DFT results

compound	space group	case	method	remark	result	measured
cubic Laves phase ZrMo₂	-	-1.2% isotropic strain within the (001) plane	EAM (force field)	-	atomic volume 17.9 Å3/atom	unstrained ZrMo2 (Fd-3m): volume = 18.15 Å³/atom (diffraction)
Ba4SeO3	Pm-3m	-	PBEsol	doubtful: the cell and its end members may not have kept one structure	mixing enthalpy with respect to Fm-3m BaO and Fm-3m BaSe 291.8 meV per atom	-
orthorhombic WMoIrAg	Pmm2	-	PET-OMat-S (machine-learned potential)	-	shear modulus (VRH average) 99.75 GPa; polycrystalline Young's modulus (Hill) 263.3 GPa; Poisson's ratio (Voigt–Reuss–Hill average) 0.320; polycrystalline longitudinal sound velocity 4.942 km s⁻¹; transverse acoustic velocity vT in polycrystalline form 2.544 km s⁻¹; Debye temperature ΘD from the average sound velocity 339.3 K	-
trigonal MgZnSe₂	P3m1	-0.5% isotropic strain within the (0001) plane	revTPSS	-	me* 0.14 m0	-
cubic BAs	F-43m	-1.6% biaxial strain in the (111) plane	PBEsol on HSE06 bands + SOC	-	mean mobility of electrons over crystal directions at 300 K 1160 cm² V⁻¹ s⁻¹; 300 K electron mobility averaged within the strain plane 1074 cm² V⁻¹ s⁻¹; mobility of electrons along the normal to the strained plane at T = 300 K 1333 cm² V⁻¹ s⁻¹; 300 K hole mobility μp, avg. over crystal directions 3711 cm² V⁻¹ s⁻¹; average hole drift mobility in the plane of strain at 300 K 4804 cm² V⁻¹ s⁻¹; hole mobility μ⊥ at 300 K (perpendicular to the strain plane) 1526 cm² V⁻¹ s⁻¹	-
hexagonal ScAuGe	P6₃mc	-	PBE	doubtful	mean density of states in a window of roughly ±0.2 eV centred on EF 0.171 states/eV per atom	-
L12 YIn₃	-	P = 8 GPa	PW91	doubtful	avg. Fermi velocity vF 6.684 10⁵ m/s	-
Li2SiN2	I4/mmm	on the lattice of Li2CN2	PBEsol	-	hole effective mass (harmonic mean over directions) 1.386 m0	-